DFT results

With EAM (force field), we obtain for the orthorhombic W2Mo (010) surface (Cmmm) (19.1 Å thick layer) a surface energy of 2.68 J/m2.

With optB86b-vdW, we obtain for a sheet of portlandite (CaH2O2) (4-layer-thick film) an ionization potential of 4.92 eV.

With LDA, we obtain for a (001) film of nickel hydride (~9 Å thick, outermost Ni replaced by Co) a magnetic moment of 0.32 μB/atom.

With PBE, we obtain for the (001) surface of FeNiSi2 (P21) (13.4 Å film) (remark: doubtful) a work function of 4.53 eV.

Calculations on the orthorhombic GaAlN2 (100) surface (Pmn2_1) (9.4 Å thick layer) with PET-OMat-S (machine-learned potential) yield a surface energy of 1.96 J/m2.

Experiment gives bulk FeAsS (P21/c) a band gap of 0.78 eV. Calculations on a (010)-oriented surface of arsenopyrite (iron arsenic sulfide) (11.2 Å thick layer) with PBEsol (remark: doubtful: the gap is so narrow that the bands may be crossed or inverted) yield a calculated smallest direct gap of 0.290 eV.

As measured, CuSe2 (Pnnm) has a volume of 19.43 Å³/atom (diffraction). Calculations on orthorhombic copper diselenide (Pnnm) with PET-OMat-S (machine-learned potential) yield a volume of 19.9 Å³/atom.

Calculations on the hexagonal CoPd (10-10) surface (P6_3/mmc) (4.6 Å thick layer) with PBEsol yield a mean distance to the nearest neighbour of 2.451 Å, a distance between the film's outermost nuclei of 3.477 Å and a shortest distance between two atoms of 2.345 Å.

Calculations on tetragonal CdZnC4N4S4 (I-4) with HSE06@PBE yield a calculated widest gap near the Fermi level of 4.766 eV and a calculated gap between filled and empty levels of 4.766 eV.

Calculations on a sheet of SnSb2Te4 (R-3m) (1 layer) with HSE06 yield a calculated band gap of 0.82 eV.

Calculations on a sheet of monoclinic Sn4Se5S3 (Cm) (1 monolayer) with HSE06@PBE (remark: doubtful) yield an ionization potential of 6.57 eV.

Calculations on Ba substituting for Th in ThOs2B2 (Fddd) (1 in 6) with r2SCAN yield a substitution energy of 2.04 eV.